Calculated properties

Calculations on Zr2Mo2C3 (space group C2/m, #12) with DFT (r2SCAN) yield a volume of 13 Å³ per atom.
Calculations on CsCuO2 (space group Cmcm, #63) with DFT (r2SCAN) yield a volume of 22 Å³ per atom. Measurements on CsCuO2 (Cmcm) find a volume of 21.59 Å³/atom (diffraction).
Calculations on Mn2(PO4)3 (space group R-3, #148) with r2SCAN+U yield a volume of 12 Å³ per atom.
With DFT (r2SCAN), we obtain for TiWP2 (space group P-6m2) a volume of 15 Å³ per atom.